DFT results

Al₂Pt₂LaMg (space group P-3m1) was studied in rMS-RPBEl, where its density of states within about 0.4 eV of the Fermi level equals 0.554 states/eV per atom.
Within HSE12s, Cu₂Mg₂Sc (space group P-1) is found to have a volume of 19 Å³/atom.
Within PBEsol, a neutral La vacancy (next to 3 Au, 2 Ir and 1 Pd) in La8Ir3PdAu4 (space group R-3m) (32-atom cell, from the pure elements) is found to have a formation energy of 2.6 eV.
Within AM05, Ga₂Sc₆N (space group Fm-3m) is found to have a density of states within about 0.4 eV of the Fermi level of 0.863 states/eV per atom.
Within HSE06+D3, a two-dimensional crystal of Pt₃TeS₄Se (space group R3) (1 layer thick) (remark: doubtful) is found to have an ionization energy of 5.9 eV.
Within HSE06, a neutral zinc vacancy (VZn) (site 1 of 2) in Zn₆Ag₆Sr (space group C2/m) (supercell of 26 atoms) is found to have a density of states within about 0.4 eV of the Fermi level of 0.291 states/eV per atom.
The (100) facet of Al₃Ca₂ (space group Fdd2) (thickness t = 12.7 Å) was studied in HSE06, where its density of states within about 0.2 eV of the Fermi level equals 0.463 states/eV per atom.
A gallium atom occupying a cadmium lattice site (GaCd) in CdSiP₂ (cadmium silicon phosphide) (space group I-42d) (25% Ga-doped) was studied in PBEsol, where its calculated widest gap near the Fermi level equals 0.658 eV and its calculated gap between filled and empty levels equals 0.000 eV. In experiments on undoped CdSiP2 (chalcopyrite, I-42d), the band gap is 2.1 eV (77 K, pseudodirect).
A neutral silver vacancy (VAg) (site 1 of 3) in Al₃Ag₃Co (space group R3m) (28-atom host supercell, chemical potentials taken from the elemental phases) was studied in PET-OMat-S (machine-learned potential), where its formation energy equals 0.7 eV.
AlAu₂Zr (space group P6₃/mmc) was studied in EAM (force field), where its elastic constant C44 equals 15.88 GPa, its Poisson's ratio (Hill average) equals 0.432, its longitudinal speed of sound in a polycrystal equals 3.297 km/s, its transverse speed of sound in a polycrystal equals 1.144 km/s and its elastic Debye temperature equals 142.1 K.
Within LDA, a neutral thallium vacancy (VTl) in TlOsCl₆ (space group R-3m) (supercell of 32 atoms) (remark: doubtful) is found to have a net spin moment of the cell of 0.003 μB and a largest spin moment on one atom of 1.490 μB.
Within LDA (VWN), Y₄AsSe₃ (space group Pm-3m) is found to have a density of states within about 0.4 eV of the Fermi level of 0.457 states/eV per atom.
Within HSEsol+SOC, the (100) facet of RuBaP (space group P4/nmm) (thickness t = 8.1 Å) is found to have a calculated band gap of 0.0 eV.
Within HISS, Ga₂Cu₂Eu (space group P4/nmm) is found to have a calculated band gap of 0.0 eV.
The (11-20) surface of BaLa2Pt (space group R-3m) (8.4 Å film) was studied in HISS, where its density of states within about 0.2 eV of the Fermi level equals 1.291 states/eV per atom.
An iron atom occupying an aluminum lattice site (FeAl) in B2 cobalt aluminide (space group Pm-3m) (substitution level 1/16) was studied in r2SCAN, where its density of states within about 0.4 eV of the Fermi level equals 0.375 states/eV per atom, its spin polarisation near the Fermi level equals 44.13 %, its net spin moment of the cell equals 7.409 μB and its largest spin moment on one atom equals 3.041 μB.
Within HSE06, a zirconium atom occupying a gallium lattice site (ZrGa) in GaP (gallium phosphide) (substitution level 1/16) is found to have a calculated widest gap near the Fermi level of 1.525 eV, a calculated gap between filled and empty levels of 0.000 eV, a net spin moment of the cell of 1 μB and a largest spin moment on one atom of 0.472 μB. When GaP (F-43m) is measured, the band gap is 2.24 eV (p-type).
Neutral interstitial hydrogen (Hᵢ) in NiPt₁₄V (space group P4/mmm) (supercell of 32 atoms) was studied in BLYP, where its density of states within about 0.4 eV of the Fermi level equals 1.263 states/eV per atom, its spin polarisation near the Fermi level equals -3.04 %, its net spin moment of the cell equals 2.297 μB and its largest spin moment on one atom equals 0.514 μB.
Within HSE06, an arsenic atom occupying a nitrogen lattice site (AsN) in GaInHf₄N₂ (space group P-6m2) (substitution level 1/8) is found to have a density of states within about 0.4 eV of the Fermi level of 0.276 states/eV per atom.
A fluorine atom occupying a nitrogen lattice site (FN) (next to 6 Mo) in CrMo₂NbN₄ (space group P3m1) (substitution level 1/16) was studied in PBEsol, where its substitution energy equals 1.4 eV.
Within PBEsol, Pt₃Co (space group P-6m2) is found to have a density of states within about 0.4 eV of the Fermi level of 1.168 states/eV per atom, a spin polarisation near the Fermi level of -41.12 % and a largest spin moment on one atom of 2.070 μB. In experiments on Pt3Co (Pm-3m), the ordered moment is 1.64 μB (for Co, polarized neutron diffraction).
A two-dimensional crystal of MoReW₂S₆Se₂ was studied in r2SCAN, where its mean distance to the nearest neighbour equals 2.413 Å, its height between the outermost atoms equals 3.285 Å, its lattice constant a equals 6.401 Å, its lattice constant b equals 11.19 Å, its mean distance from Mo to its 6 nearest neighbours equals 2.445 Å and its mean distance from Re to its 6 nearest neighbours equals 2.437 Å.
Within PBEsol, a neutral magnesium vacancy (VMg) (next to 4 Ca and 4 La) in LaMg₄Ca₃ (space group P4/mmm) (supercell of 32 atoms) is found to have a density of states within about 0.4 eV of the Fermi level of 0.976 states/eV per atom.
Within MEAM (force field), the (11-20) facet of Ni₂Co₄Fe (space group R3m) (thickness t = 4.9 Å) (remark: doubtful: the cell isn't fully relaxed) is found to have a surface energy of 2.1 J/m2.
Within r2SCAN, the (100) facet of RhFeSrAs₂ (space group I-4m2) (thickness t = 6.0 Å) is found to have a density of states within about 0.2 eV of the Fermi level of 0.392 states/eV per atom, a spin polarisation near the Fermi level of -2.91 % and a largest spin moment on one atom of 2.672 μB.
Within HSE06, InPd₂Tb₂ (space group P4/mbm) is found to have a density of states within about 0.2 eV of the Fermi level of 0.481 states/eV per atom, a spin polarisation near the Fermi level of 13.01 % and a largest spin moment on one atom of 6.068 μB. Experimentally, InPd2Tb2 (P4/mbm) has an ordered moment of 8.7 μB (for Tb, 1.7 K, neutron powder diffraction).
The (11-20) facet of Zn₂PdBa (space group R3m) (thickness t = 6.6 Å) was studied in HSE06, where its work function equals 2.8 eV.
Within v2-sregTM, a (001)-oriented film of Y₂O₃ (yttrium oxide) (about 13 Å thick, with gadolinium in place of the outermost yttrium) is found to have an ionization energy of 3.9 eV.
The (100) surface of AgTlI2 (space group I4/mcm) (12.3 Å film) was studied in r²SCAN+SOC, where its electron affinity equals 4.6 eV.
A neutral Ti vacancy (site 1 of 2) in Ti6CO2 (space group Pnnm) (36-atom cell) was studied in SOGGA, where its density of states within about 0.4 eV of the Fermi level equals 0.766 states/eV per atom.
A neutral indium vacancy (VIn) (site 5 of 6) in GaIn₆NAs₆ (space group Cm) (42-atom host supercell, chemical potentials taken from the elemental phases) was studied in MACE-MPA-0 (machine-learned potential), where its formation energy equals 2.1 eV.
Within r²SCAN+D3(BJ), the (100) facet of Cu₈P (space group I4/mmm) (thickness t = 7.6 Å) is found to have a calculated band gap of 0.0 eV.